DFT results

compound, symmetry, method, result, experiment
monoclinic ordered Mg₀.₂₅Zn₀.₇₅Se, Cm, vdW-DF2, directional harmonic mean hole mass ⟨1/mh*⟩⁻¹ 0.266 m0; VRH shear modulus G 20.80 GPa; modulus of elasticity (Hill average) 54.54 GPa; Voigt-Reuss-Hill Poisson ratio ν_VRH 0.311; longitudinal sound velocity vl (polycrystalline) 4.259 km/s, -
alumotantite (TaAlO₄), -, DFT (PBEsol), a 4.474 Å; length of lattice vector b 11.30 Å; unit-cell parameter c 4.767 Å; mass per unit volume 7.495 g/cc; average nearest-neighbor distance 1.891 Å; d_min(Ta–first shell) 1.919 Å, "a = 4.473, b = 11.308, c = 4.775 Å (diffraction, on the paper's own axes), density 7.47 g/cm³ (alumotantite)"